Simulation summary

## CdSiN$_{2}$ in R3m, #160, (11$\bar{2}$0)-oriented surface, thickness t = 6.3 Å
PBEsol results
computed minimum direct energy gap: 0.808 eV

## zinc-blende InP in F-43m, (110) surface, 4.2 Å film
LDA results
computed minimum direct energy gap: 2.025 eV
observed: bulk InP (cubic (-43m), F-43m): band gap = 1.35 eV

## MoSeTe in Cm, #8, atomically thin sheet, 2-layer-thick film
HSE06 results
computed minimum direct energy gap: 1.391 eV

## AuIrRb$_{4}$C$_{4}$ in P$\bar{3}$m1, #164, (11$\bar{2}$0)-oriented surface, thickness t = 8.3 Å
HSE06@PBE results
remark: doubtful: the k-mesh, or the interpolation on it, may be too coarse
computed minimum direct energy gap: 0.861 eV

## BiSb$_{3}$Se$_{3}$Te$_{3}$ in Cm, #8, atomically thin sheet, 1-layer-thick film
r²SCAN+D3(BJ) results
computed minimum direct energy gap: 1.081 eV

## α-germanium selenide
HSE06@PBE results
computed minimum direct energy gap: 1.399 eV
observed: smallest direct gap = 1.15 eV (single crystal, room-temperature absorption)

## LiSbS$_{2}$ in C2/c, #15, (001)-oriented surface, thickness t = 5.5 Å
PBEsol results
computed minimum direct energy gap: 0.686 eV

## In$_{2}$Sc$_{2}$YN$_{5}$ in C2/m, #12
rVV10 results
computed minimum direct energy gap: 1.505 eV

## Na$_{2}$HCl in R$\bar{3}$m, #166, (11$\bar{2}$0)-oriented surface, thickness t = 3.7 Å
PBE results
computed minimum direct energy gap: 3.548 eV

## GaInS$_{2}$ in Pmn2$_{1}$, #31
rev-vdW-DF2 results
computed minimum direct energy gap: 1.667 eV

## rh-indium oxide, (0001)-oriented surface, thickness t = 9.7 Å
PBE0@PBE results
computed minimum direct energy gap: 3.522 eV
observed: bulk In2O3 (cubic, Ia-3): band gap = 2.8 eV

## zinc-blende gallium arsenide in F$\bar{4}$3m, #216, (110)-oriented surface, thickness t = 4.0 Å
PBEsol+D3 results
computed minimum direct energy gap: 1.772 eV
observed: bulk GaAs (cubic, F-43m): band gap = 1.4 eV (298 K)

## VAlC$_{2}$ in P6$_{3}$mc, #186, (10$\bar{1}$0)-oriented surface, thickness t = 5.7 Å
PBEsol results
computed minimum direct energy gap: 0.509 eV

## MoSBr in F$\bar{4}$3m, #216, (001)-oriented surface, thickness t = 5.0 Å
PBE results
computed minimum direct energy gap: 0.239 eV

## wurtzite boron phosphide
HSE06@PBE results
computed minimum direct energy gap: 3.592 eV
observed: BP (F-43m): smallest direct gap = 4.25 eV (film, photo- and electroreflectance)

## low quartz (silica), (0001)-oriented surface, thickness t = 7.3 Å
HSE06@PBE results
computed minimum direct energy gap: 5.558 eV
observed: bulk SiO2 (P42/mnm): optical gap = 8.75 eV (single crystal, 290 K, optical absorption threshold)